DFT results

Compound  Symmetry  System  Functional  Remark  Result  experimental value
Ta₄CP  C2/m  -  r2SCAN  -  formation energy -0.47 eV/atom  -
Al₃N₂As  I-4m2  on the lattice of Ga3N2As  PBEsol  doubtful  resistivity at 300 K 84.4 μΩ cm  -
Pt₃PdSi₂  C222  -  r2SCAN  -  calculated band gap 0.00 eV  -
B1 beryllia  -  -  LDA  -  calculated smallest direct gap 8.869 eV  BeO (wurtzite, P63mc): band gap = 10.6 eV
TaNiSi  F-43m  +2% biaxial strain in the (001) plane  TM  -  volume 15.0 Å³/atom  -
MnAlF₅  Immm  +1.6% biaxial strain in the (100) plane  HSE06  without LO-TO splitting  highest zone-center phonon 685 cm-1  -
LaSbS2F2  Pmn21  +0.75% biaxial strain in the (001) plane  DD-r2SCANH  -  calculated band gap 2.98 eV  -
Lu4Pd3PtP4  Fmm2  -  r2SCAN  -  formation energy -1.32 eV/atom  -
CuIn₃P₂Te₂  P-4m2  -  PET-MAD-S 1.6 (machine-learned potential)  -  volume 27.9 Å³/atom  -
c-boron nitride  -  -1% biaxial strain in the (111) plane  r2SCAN  -  calculated band gap 4.98 eV  unstrained BN (cubic, F-43m): band gap = 6.0 eV (uncertainty 0.5 eV, X-ray emission spectra)
Li₄NCl  R-3m  -1% biaxial strain in the (0001) plane  PBEsol  -  lowest optical phonon at the zone centre (negative if imaginary) 139.7 cm⁻¹; mean lattice thermal conductivity at 300 K 3.585 W/(m K); lattice thermal conductivity across the c axis at 300 K 3.936 W/(m K); lattice thermal conductivity along the c axis at 300 K 2.884 W/(m K); mean lattice thermal conductivity at 300 K with a single isotope of each element 3.629 W/(m K)  -
Ba₂LaRuO₆  R-3  -1% uniaxial strain along [0001]  HSE06  not the ground state  mean transverse strain 0.332 %  -
ScPdAuZn  F-43m  -  MACE-MPA-0 (machine-learned potential)  -  formation energy -0.68 eV/atom  -
Cs4Ca2Te3S  Cm  -  DD-r2SCANH  -  calculated smallest direct gap 4.217 eV  -
Ge₂Se  P2₁/m  -  rVV10  -  density of states within about 0.4 eV of the Fermi level 0.124 states/eV per atom; highest zone-centre vibration of the computed cell 275.8 cm⁻¹  -
V2WMo  Fm-3m  -  HSEsol  -  calculated band gap 0.00 eV  -
GePdNi₂Si₂  P4mm  -  PBEsol  -  volume 13.2 Å³/atom  -
Cs₂ZnH₄  I4/mmm  -  HSE06  -  calculated smallest direct gap 2.820 eV  -
LiMn₂IO₆  R3  -  r2SCAN  -  volume 11.4 Å³/atom  -
Sr₂Pd  I4/mmm  -  LAK  -  formation energy -0.40 eV/atom  -
MnFeInGa  Pmmm  -  HSE06  without LO-TO splitting  highest zone-center phonon 206 cm-1  -
SrPbSO₆  P312  -  HISS+SOC  -  calculated band gap 4.30 eV  -
TiNbRu₃Ag  Amm2  -  PBEsol  -  density of states within about 0.2 eV of the Fermi level 0.607 states/eV per atom; shear modulus (Hill average) 78.84 GPa; Young's modulus (Hill average) 212.7 GPa; Poisson's ratio (Hill average) 0.349; longitudinal speed of sound in a polycrystal 5.728 km/s; transverse speed of sound in a polycrystal 2.760 km/s  -
LaN  P63/mmc  -  LDA  -  volume 20.8 Å³/atom  LaN (Fm-3m): volume = 18.62 Å³/atom (diffraction)
LaSeF (lanthanum fluoride selenide)  P-6m2  -  LDA  -  volume 20.1 Å³/atom  -
Pt2Ni2CuRu3  Fmmm  -  HSE06  -  density of states within about 0.2 eV of the Fermi level 0.755 states/eV per atom  -
Pd5Cu  P4/mmm  -  HSE06  without LO-TO splitting  highest zone-center phonon 224 cm-1  -
kesterite Ag₂ZnSiSe₄  -  -  LDA  -  formation energy -0.34 eV/atom  -
BeHg₃S₂Se₂  Fmm2  +2% biaxial strain in the (001) plane  HSE06  -  calculated smallest direct gap 1.059 eV; energy relative to the unstrained cell 3.781 meV/atom; mean in-plane stress, positive in tension 1.245 GPa  -
B1 strontium telluride  -  -  r2SCAN  -  volume 37.8 Å³/atom  -
Ga₂AlPAs₂  P3m1  -  PBEsol  doubtful  mean electronic relative permittivity 11.67; mean lattice thermal conductivity at 300 K 30.96 W/(m K); lattice thermal conductivity across the c axis at 300 K 33.79 W/(m K); lattice thermal conductivity along the c axis at 300 K 25.30 W/(m K); mean lattice thermal conductivity at 300 K with a single isotope of each element 31.40 W/(m K); long-wavelength refractive index (mean over directions) 3.416  -
IrIn₂  Fm-3m  -  HSE06  -  volume 21.3 Å³/atom  -